Calculated properties

When Na2Al2STeSe2 [C2] (on the lattice of Ag2Al2STeSe2) is calculated with DD-r²SCANH, the computed band gap Eg is 4.57 eV.
We ran r2SCAN meta-GGA on CoRuNb₂ [P4/mmm, tetragonal] and found that its computed band gap Eg is 0.00 eV.
We ran r²SCAN+rVV10 on ordered Si₀.₅Ge₀.₅S₂ [I4₁/a, tetragonal] (remark: doubtful: it includes the strain energy of another functional's geometry) and found that its enthalpy of formation is -0.61 eV per atom.
We ran DFT (PBEsol) on Zn₇Se₄S₂Te [Cm, monoclinic] (+5.4% shear strain between [001] and [010]) (remark: without LO-TO splitting) and found that its highest Γ-point phonon frequency is 320 cm^-1.
We ran GFN1-xTB (tight binding) on AlAs [Pa-3, cubic] and found that its mean atomic volume is 19.4 Å³ per atom. Measurements on AlAs (F-43m) find a volume of 22.67 Å³/atom (diffraction).
When Al₃P₂As [Imm2, orthorhombic] (+0.5% biaxial strain in the (100) plane) is calculated with B1WC, the computed minimum direct band gap is 2.306 eV.
We ran PET-OMat-S (machine-learned potential) on CrTi₂Mo₃V₆ [Immm, orthorhombic] and found that its enthalpy of formation is -0.03 eV per atom.
When fluorite-type CoSi2 [Fm-3m] is calculated with r²SCAN+rVV10, the mean atomic volume is 12.5 Å³ per atom. Measurements on it find a volume of 12.87 Å³/atom (diffraction).
We ran r2SCAN meta-GGA on Zn₂CdTe₃ [Cc, monoclinic] (+0.75% biaxial strain in the (001) plane) and found that its E(ε) − E(0) is 1.008 meV/atom and its mean in-plane stress σ∥ (positive = tensile) is 0.692 GPa.
We ran SevenNet-l3i5 (machine-learned potential) on ordered Mg₀.₅Zn₀.₅Se [R3m, rhombohedral] (-3.6% biaxial strain in the (0001) plane) and found that its E(ε) − E(0) is 18.50 meV/atom and its mean in-plane stress σ∥ (positive = tensile) is -3.410 GPa.
We ran optB88-vdW on AlFeCr₂ [Pmmm, orthorhombic] (remark: doubtful) and found that its magnetization M is 0.22 μB per atom.
We ran r²SCAN+D3(BJ) on SrPtO3 [P6322] (remark: doubtful) and found that its electron band mass is 1.59 m_0.